DFT results

formula	space group	system	functional	remark	result	experiment
Cs₂PoAt₆	Fm3̄m, No. 225	(111) surface plane, 6.9 Å thick film	r2SCAN+D3(BJ)	doubtful: it includes the strain energy of another functional's geometry	surface formation energy 0.12 J/m2	-
CdSnWO₆	P4₂nm, No. 102	-	LDA	doubtful: it includes the strain energy of another functional's geometry	formation energy from the elements -2.05 eV per atom	-
SnS	P212121	(010) surface, 8.9 Å film	PBEsol	-	theoretical smallest valence-to-conduction band gap at the same k-point 0.844 eV	bulk SnS (orthorhombic puckered-layer (Pmcn), Pnma): smallest direct gap = 1.28 eV (300 K, polarized reflection/transmission)
Y3CoAl3Sn2	P-62m	(10-10) surface, 12.4 Å film	rMS-RPBEl	-	work function 3.29 eV	-
RbInSbH	R3m, No. 160	-	PET-OMat-S (machine-learned potential)	-	cell volume per atom 31.7 Å^3/atom	-
RbCdBiBrCl₅	P1, No. 1	-	r2SCAN	doubtful	electron effective mass m* 1.15 mₑ	-
Sr₃Al₂Ge₄	C2/m, No. 12	(110) surface plane, 3.9 Å thick film	r2SCAN	-	electron affinity χ 2.63 eV	-
MgLa₁₄Bi	P4/mmm, No. 123	neutral lanthanum-site vacancy (V_La) (site 5 of 5), supercell size: 32 atoms, reference: pure elements	LDA	doubtful: it includes the strain energy of another functional's geometry	E_f 1.75 eV	-
wurtzite-stannite Cu₂HgSiS₄	-	arsenic incorporated on the mercury sublattice (As_Hg), site fraction 1/4	r2SCAN	-	total magnetic moment per cell 1 Bohr magnetons; maximum site-projected spin moment 0.348 Bohr magnetons	-
RhCo₂Ni₃Al₆	P4/mmm, No. 123	neutral cobalt-site vacancy (V_Co), supercell size: 48 atoms, reference: pure elements	r2SCAN+rVV10	doubtful: it includes the strain energy of another functional's geometry	E_f 1.34 eV	-
TiNiAl₂	P3m1, No. 156	(112̄0) surface plane, 8.4 Å thick film	PBEsol	-	surface formation energy 1.54 J/m2	-
Sc₃Zn₄Al₂	C2/m, No. 12	-	PET-OMAD-S (machine-learned potential)	-	bulk elastic modulus 81 GPa	-
Cu3NbSeTe3	R3m	Br substituting for Se, 1 in 4	HSE06	-	energy of substitution 1.52 eV	-
ZrRu₂Si₂	I4/mmm, No. 139	(100) surface plane, 8.1 Å thick film	HSE06	-	theoretical Eg 0.00 eV	-
ordered Y₂AgIn₀.₅Ga₀.₅	R3̄m, No. 166	neutral yttrium-site vacancy (V_Y) (14-fold site), supercell size: 32 atoms, reference: pure elements	PBEsol	-	E_f 2.02 eV	-
HfPtAl	P-62m	(10-10) surface, 12.3 Å film	r2SCAN+SOC	-	work function 4.05 eV	-